Computed values

MnCoAl2 (P4/mmm) was studied in PET-OMat-S (machine-learned potential), where its V/N equals 12.2 Å^3/atom.

Within vdW-DF-C09, CaAl2ZrO6 (R32) is found to have an electron effective mass m* of 1.39 m₀.

Ba2RuSnO6 (P4/mmm) was studied in DFT-r2SCAN (remark: doubtful), where its net magnetic moment μ equals 0.20 μB/atom.

MoSSe (P-6m2) (+1.5% biaxial strain in the (0001) plane) was studied in SevenNet-0+D3(BJ) (machine-learned potential), where its V/N equals 18.9 Å^3/atom.

Within SCAN, BaHfAsBi (R3m) (on the lattice of BaHfSbBi) is found to have a density of electronic states g(E) within roughly 0.2 eV on either side of the Fermi level of 0.224 states/eV per atom and an average band velocity magnitude at EF of 5.062 10⁵ m/s.

Within WC, Ca7La (P-6m2) (-3% biaxial strain in the (0001) plane, other dimensions held) is found to have a density of electronic states g(E) within roughly 0.2 eV on either side of the Fermi level of 1.506 states/eV per atom, a strain energy per atom of 13.48 meV atom⁻¹ and a half-trace of the in-plane stress tensor (compression negative) of -1.984 GPa.

B2 AuCd (Pm-3m) (+0.8% biaxial strain in the (001) plane) was studied in PET-MAD-S 1.6 (machine-learned potential), where its V/N equals 18.8 Å^3/atom. As measured, unstrained AuCd (Pm-3m) has a volume of 18.30 Å³/atom (diffraction).

Within GFN1-xTB (tight binding), 21R-carborundum (+1.5% biaxial strain in the (11-20) plane) is found to have an electron effective mass m* of 0.59 m₀. As measured, unstrained SiC (alpha, wurtzite, P63mc) has an electron mass of 0.6 m_e (300 K).

Within DFT-PBE, copper (Fm-3m) (+0.8% uniaxial strain along [110]) is found to have a density of electronic states g(E) within roughly 0.2 eV on either side of the Fermi level of 0.297 states/eV per atom, an average band velocity magnitude at EF of 10.91 10⁵ m/s, a strain energy per atom of 0.320 meV atom⁻¹ and a uniaxial stress (+ tensile, − compressive) of 0.937 GPa.

Within DFT-PBE, Ir2B3 (C2/m) (-0.75% uniaxial strain along [001]) is found to have a V/N of 10.2 Å^3/atom.

Within DFT-PBE, ordered Hf0.5Zr0.5C (R-3m) (-2.4% uniaxial strain along [1-100]) is found to have a density of electronic states g(E) within roughly 0.2 eV on either side of the Fermi level of 0.147 states/eV per atom, a strain energy per atom of 9.759 meV atom⁻¹ and a uniaxial stress (+ tensile, − compressive) of -10.04 GPa.

TaWCSi (R3m) was studied in DFT (LDA), where its V/N equals 13.1 Å^3/atom.